Calculated properties

anticotunnite Na2S, (010) slab, thickness t = 8.6 Å by DFT-PBE -> surface energy 0.39 J/m2
Al2LaO6Sc (Imm2), (100) slab, thickness t = 7.9 Å by DFT-PBEsol -> mean distance to the nearest neighbour 1.946 Å, distance between the film's outermost nuclei 7.340 Å, shortest distance between two atoms 1.794 Å
AsNi2Sb (P-6m2), (11-20) slab, thickness t = 9.4 Å by DFT-PBE (remark: doubtful: it includes the strain energy of another functional's geometry) -> surface energy 0.88 J/m2
beta-W-type InNb3 by DFT-PBEsol -> density of states within about 0.4 eV of the Fermi level 1.359 states/eV per atom
FeB-type TiSi (Pnma), (100) surface, 13.1 Å film by DFT (LDA) (remark: doubtful: it includes the strain energy of another functional's geometry) -> surface energy 2.63 J/m2
PbSnO2 (P4mm), sheet, 1 layer by rev-vdW-DF2 (remark: doubtful) -> electron affinity 2.12 eV
GaS8V4 (F-43m), (001) slab, thickness t = 4.8 Å by DFT-r2SCAN (remark: doubtful) -> ionization energy 5.36 eV
CrTe4W (P-6m2) by DFT-PBE -> density of states within about 0.4 eV of the Fermi level 0.325 states/eV per atom, largest spin moment on one atom 0.000 μB
S3Se5Sn4 (Cm), ultrathin sheet, number of layers: 2 by SCAN (remark: doubtful) -> electron affinity 5.44 eV
Zr, (0001) thin film, t ≈ 13 Å, outermost Zr atoms replaced with Nb by DFT-PBE -> density of states within about 0.2 eV of the Fermi level 1.741 states/eV per atom
graphite (C) (P63/mmc) by DFT (LDA) -> volume 8.6 Å³/atom; vs lab value: volume 8.82 Å³/atom (diffraction)
AlGaS3 (R3c) by DFT-PBE -> formation energy -0.78 eV/atom